Calculated properties

Calculations on a 2D slab of ordered SnS₀.₅Se₁.₅ with PBEsol (remark: doubtful) yield an ionization potential of 6.0 eV.
With PBEsol, we obtain for a 2D slab of tungsten diselenide (εyy = +6%, other strain components zero, y in-plane and ⊥ shortest lattice vector) a work function of 5.0 eV.
With r2SCAN, we obtain for a 2D slab of PbHgSe₂ (-0.75% in-plane biaxial strain) a hole mass (harmonic mean over directions) of 0.126 m_e, an energy relative to the unstrained cell of 1.007 meV/atom and a mean in-plane stress, positive in tension of -0.502 N/m.
Calculations on PbSi₇ (Amm2) with LDA (remark: without LO-TO splitting) yield a highest zone-center phonon frequency of 496 cm⁻¹.
With LDA, we obtain for BaAu2 (P6/mmm) a computed band gap of 0.0 eV.
Calculations on Zr₂HfO₆ (P3̄m1) (under 5 GPa pressure) with PBE yield a volume of 11 Å³ per atom.
Calculations on In3GaP2As2 (R3m) with PBE yield a bulk modulus of 56 GPa.
With r2SCAN, we obtain for ordered Cd₀.₄Zn₀.₆S₀.₆Se₀.₄ (R3m) (uniaxial strain ∥ [0001]: +3%, transverse dimensions constant) a mean distance to the nearest neighbour of 2.420 Å, a shortest distance from Cd to its first shell of neighbours of 2.538 Å and a longest distance from Cd to its first shell of neighbours of 2.693 Å.
Calculations on ScY2AlN4 (P4mm) with MACE-MPA-0 (machine-learned potential) (remark: without LO-TO splitting) yield a highest zone-center phonon frequency of 735 cm⁻¹.
With PBEsol, we obtain for AuAgZn₂ (Fm3̄m) a bulk modulus of 130 GPa.
With r2SCAN, we obtain for HgZn7Te8 (Pm) a shortest distance from Zn to its first shell of neighbours of 2.619 Å and a longest distance from Zn to its first shell of neighbours of 2.670 Å.
Calculations on Pd₂Ni₃Si₃As₆ (I4̄3m) with PBE yield a net magnetic moment of 0.0 μB per atom.
With PBEsol, we obtain for Zr₃VO₈ (Pm3̄m) (under 2 GPa pressure) a volume of 10 Å³ per atom.
Calculations on ZrTi₂N₃ (Immm) with PBEsol yield a volume of 10 Å³ per atom.
With HSE06, we obtain for titania (Pnma) (shear strain of +1.5% between the [100] and [001] directions) a computed band gap of 4.8 eV. When unstrained TiO2 (phase not stated) is measured, the band gap is 3.2 eV (pure).
Calculations on Al₄B₂N₃P₃ (P3m1) with rev-vdW-DF2 yield a density of states within about 0.4 eV of the Fermi level of 0.186 states/eV per atom.
With LDA, we obtain for RuCoAl₂ (P2₁) (+3% biaxial strain parallel to (100)) a longest distance from Ru to its first shell of neighbours of 2.972 Å and a strain normal to the (100) plane of -2.675 %.
With Stillinger-Weber (force field), we obtain for Cd₆S₅Se (Cm) (+3% biaxial strain parallel to (001)) an energy relative to the unstrained cell of 16.48 meV/atom and a mean in-plane stress, positive in tension of 3.369 GPa.
Calculations on Sr₂ZrCrO₆ (P4/mmm) with PBEsol yield a formation energy of -2.9 eV per atom.
With PBE, we obtain for Ir₆MoSi₆ (P6/mmm) a net magnetic moment of 0.1 μB per atom.
With SCAN, we obtain for YScAl₄N₆ (Cm) (ε_biax = +1.5% in the (001) plane, all other strains zero) a mean electron effective mass of 0.46 electron masses.
Calculations on fluorite-type cobalt disilicide (-1.5% biaxial strain parallel to (001)) with PBE (remark: without LO-TO splitting) yield a highest zone-center phonon frequency of 342 cm⁻¹.
Calculations on a sheet of HfSSe with HSE06 yield a computed band gap of 1.4 eV.
With PET-OMat-S (machine-learned potential), we obtain for FeMn₂ (P3̄m1) a volume of 11 Å³ per atom.
With PBE+D3(BJ), we obtain for ZnSnO₂ (P2₁/m) (remark: without LO-TO splitting) a highest zone-center phonon frequency of 570 cm⁻¹.
With PBEsol, we obtain for calcium titanium oxide (P4mm) (remark: doubtful) a static dielectric constant of 48. As measured, CaTiO3 (Pnma) has a static permittivity of 175 (ceramic, microwave frequency).
With Stillinger-Weber (force field), we obtain for a 2D slab of WSeTe (+0.5% in-plane biaxial strain) a lowest optical phonon at the zone centre (negative if imaginary) of 130.6 cm⁻¹.
Calculations on Cu₇GeSi (P3m1) (constrained to the Co₇GeSi lattice) with r2SCAN+rVV10 yield a density of states within about 0.2 eV of the Fermi level of 0.220 states/eV per atom.
Calculations on Li₆Mn₅O₁₀ (P1) with PBE+U yield a largest spin moment on one atom of 4.580 μB.
Calculations on wurtzite zinc(II) sulfide (hexagonal wurtzite as starting point) with PBE+D3 yield a volume of 20 Å³ per atom. When it is measured, the volume is 19.81 Å³/atom (diffraction).
Calculations on Cu₃SiTe (Pmmm) with PBE yield a volume of 18 Å³ per atom.
Calculations on hexagonal tungsten disilicide with HSE06 yield a computed band gap of 0.5 eV. Experiment gives WSi2 (hexagonal, P6222) a band gap of 0.4 eV (film, from temperature dependence of resistivity, resistivity versus temperature).